Computed values

[LDA] orthorhombic ordered Ti0.5Hf0.5O2 (Pmma, no. 51): computed width of the largest electronic gap close to EF = 3.666 eV, computed occupied-unoccupied gap = 3.666 eV [experimental value: Ti0.5Hf0.5O2 (orthorhombic, Pbcn): optical gap 3.42 eV (film, annealed, indirect allowed transition, XPS Hf:Ti 0.38:0.62, optical absorption)]
[r²SCAN] hexagonal Co6ZrGe6 (P6/mmm, no. 191), (10-11) facet, 3.8 Å thick film: mean density of states in a window of roughly ±0.2 eV centred on EF = 0.846 states/eV per atom
[SCAN] brunogeierite (GeFe2O4) (remark: doubtful: it includes the strain energy of another functional's geometry): formation enthalpy = -1.6 eV atom⁻¹
[MACE-MPA-0 (machine-learned potential)] orthorhombic CuCoSi2 (Pmc2_1, no. 26), (010) facet, 11.3 Å thick film: surface energy γ = 1.4 J/m2
[r²SCAN] δ-HfN, S on the N site, 1 out of 27: mean density of states in a window of roughly ±0.4 eV centred on EF = 0.291 states/eV per atom
[LDA] Bi5SbTe9 (Cm), sheet, 2 layers: CBM depth below vacuum = 4.7 eV
[PBE] orthorhombic ordered Mg0.5Hg0.25Zn0.25O (Amm2, no. 38), (010) facet, 12.0 Å thick film: CBM depth below vacuum = 5.0 eV
[AM05] In3GaO6 (R3), neutral In vacancy (site 2 of 3), 40-atom cell: total spin moment ms of the cell = 3 Bohr magnetons, largest local magnetic moment (spin contribution) = 0.425 Bohr magnetons
[LDA] CaCl2-type TiO2, H on the O site, biaxial ε∥ = -1.5% on (100), 12.5% H: computed width of the largest electronic gap close to EF = 1.939 eV, computed occupied-unoccupied gap = 0.000 eV [experimental value: undoped TiO2 (anatase, I41/amd): band gap 3.2 eV (bulk value)]
[PBE] Sc3In2AlN6 (C2/m) (remark: doubtful): hole conductivity effective mass (directional harmonic mean) = 0.664 m₀
[AM05] Na4LiF5 (R-3m), Hg substituting for Na (site 1 of 2), 1 in 12: computed width of the largest electronic gap close to EF = 3.002 eV, computed occupied-unoccupied gap = 0.000 eV
[PBE] SnSi5C4Ge2 (P3m1), B substituting for C (site 4 of 4), 1 in 12: substitution energy E_sub = -0.6 eV
[HSE06] MnSe (C2/m), neutral Se interstitial, under +2% of biaxial strain in the (11-20) plane, 36-atom cell (remark: doubtful): total spin moment ms of the cell = 0.000 Bohr magnetons
[PBE+D3(BJ)] BiSbSTe2 (R3m), sheet, 1 layer: cleavage energy Ecl = 0.5 J/m2
[r2SCAN+D3(BJ)] monoclinic TiHf2Se6 (C2/m, no. 12), neutral Se vacancy (next to 1 Hf and 2 Ti), supercell size: 27 atoms: mean density of states in a window of roughly ±0.4 eV centred on EF = 0.365 states/eV per atom
[PBE] hexagonal NbMoS2Se2 (P-6m2, no. 187), Cl on the Se site, 12.5% Cl doping: mean density of states in a window of roughly ±0.4 eV centred on EF = 0.328 states/eV per atom
[r²SCAN] SnO2, film with its surfaces parallel to the (100) planes, ca. 12 Å thick: computed Eg (direct) = 2.050 eV
[PBEsol] orthorhombic GaIn2As3 (Imm2, no. 44), (100) facet, 4.2 Å thick film: ionization potential = 5.1 eV
[MACE-MPA-0 (machine-learned potential)] β-Si3N4, neutral Si vacancy, silicon-rich, 28 atoms/cell: E_f = 11.6 eV
[rev-vdW-DF2] MnP-type PtGe (Pnma, no. 62), (100) facet, 11.5 Å thick film (remark: doubtful): mean density of states in a window of roughly ±0.2 eV centred on EF = 0.318 states/eV per atom
[PBE] orthorhombic Cu3AsS4 (Pmn2_1, no. 31): lattice constant a = 7.464 Å, b lattice parameter = 6.480 Å, c-axis length = 6.187 Å [experimental value: a = 7.413, b = 6.44, c = 6.158 Å (diffraction, on the paper's own axes)]
[PBE] RuPt4, (001) film, about 14 Å thick ({110} on the underlying cubic axes): workfunction = 4.7 eV
[PBE+D3(BJ)] rhombohedral ordered In0.5Ga0.5S (R3m, no. 160), two-dimensional (2D) nanosheet, 2 layers thick (remark: doubtful): ionization potential = 6.3 eV
[PBE+D3] monoclinic Mg2CaI6 (C2/m, no. 12), two-dimensional (2D) nanosheet, 2 layers thick: CBM depth below vacuum = 2.8 eV